r2SCAN run on MoO3 (P4/nmm, tetragonal) finished: ΔHf = -2.04 eV per atom [experiment: MoO3 (orthorhombic MoO3 type, Pnma): formation enthalpy = -180.3 kcal/mol (298 K)]
r2SCAN run on Cd14SnSe16 (Cm, monoclinic) finished: shear modulus = 14 GPa, Young's modulus = 39 GPa
r2SCAN run on Zn3W3O8 (R-3m, rhombohedral) finished: ΔHf = -1.77 eV per atom
r2SCAN run on Ca2PtHfSi2O10 (P-1, triclinic) finished: average volume per atom = 12.2 Å3/atom
r2SCAN run on CsBe4As3 (P4/mmm, tetragonal) finished: clamped-ion permittivity ε∞ computed with the r2SCAN functional = 7.80
r2SCAN run on RbCu3Al4O8 (R-3m, rhombohedral) finished: volumetric mass density = 5.07 g cm⁻³, formation energy with respect to competing phases = 102 meV per atom, cohesive energy = 5.41 eV per atom
r2SCAN+rVV10 run on (10-2) CuAl3PN5 surface (P21, monoclinic) finished: ionization energy = 4.37 eV
r2SCAN+rVV10 run on Ba3Ge4 (Immm, orthorhombic) finished: average volume per atom = 30.1 Å3/atom [experiment: Ba3Ge4 (Cmmm): volume = 31.12 Å³/atom (diffraction)]
r2SCAN run on (11-21) NbAs surface (P-6m2, hexagonal) finished: vacuum work function = 4.03 eV
r2SCAN run on open-framework Si (Si24) finished: magnetic moment = 0.00 μ_B/atom
band alignment (HSE06, as a correction to r2SCAN+rVV10) run on As2S3 (P21/c), (010) surface, against: water finished: band-edge margin for hydrogen production at pH 7 with the HSE06 hybrid functional = 0.41 eV, depth of the valence band edge below the water oxidation level at pH 7 with the HSE06 hybrid functional = 0.88 eV, min(HER margin, OER margin) at pH = 7 (HSE06, most stable surface) = 0.41 eV
r2SCAN run on LaTh2C6 (C2/c, monoclinic) finished: average surface energy of the equilibrium crystal shape = 0.94 J m-2, proportion of the equilibrium particle surface occupied by the dominant facet type = 63 %, equilibrium morphology flatness = 1.13, elongation of the crystal's equilibrium form = 1.02, sphericity of the equilibrium crystal shape = 0.81, 5 nm particle formation energy = -0.220 eV per atom